DFT results

optB88-vdW predicts that cubic magnesium stannide has a ΔHf of -0.23 eV atom⁻¹. In experiments on it, the formation enthalpy is -80.6 kJ/mol.
DFT (PBE) gives As substituting for Te (site 4 of 5) in W2Mo2Se3Te5 (space group P3m1) (6.67% As) (remark: doubtful) a net spin magnetic moment per cell of 0.000 Bohr magnetons and a maximum site-projected spin moment of 0.000 Bohr magnetons.
DFT (LDA) gives the (110) surface of PtNiGa2 (space group P4/mmm) (4.2 Å film) (remark: doubtful) a density of electronic states g(E) within roughly 0.2 eV on either side of the Fermi level of 0.592 states/eV per atom.
DFT (r2SCAN) gives FeVO4 (space group Cmcm) (remark: not the ground state) a maximum site-projected spin moment of 4.127 Bohr magnetons. In experiments on FeVO4 (P-1), the ordered moment is 4.51 μB (for Fe, the largest of three sites, along the ellipse's major axis, at 2 K, by neutron diffraction).
hybrid DFT (HSE06) gives Al4Sb3As (space group P-43m, #215) (remark: doubtful: it includes the strain energy of another functional's geometry) an enthalpy of mixing ΔH_mix from the F-43m end members AlAs and AlSb of 25.76 meV/atom.
DFT (PBEsol) predicts that B2 CoFe(110) surface (space group Pm-3m, #221) (7.9 Å thick layer) (remark: doubtful) has a spin polarization P close to the Fermi level of -56.53 %.
RPBE gives CrB-type calcium monosilicide (remark: doubtful: it includes the strain energy of another functional's geometry) a ΔHf of -0.49 eV atom⁻¹. In the lab, it shows a formation enthalpy of -99.2 kJ/mol (give or take 0.023, at 298 K, from vapour pressures by Knudsen effusion).
PBE+D3(BJ) predicts that MoVS3Te (space group Pm, #6) has an atomic volume of 18.6 Å³ per atom.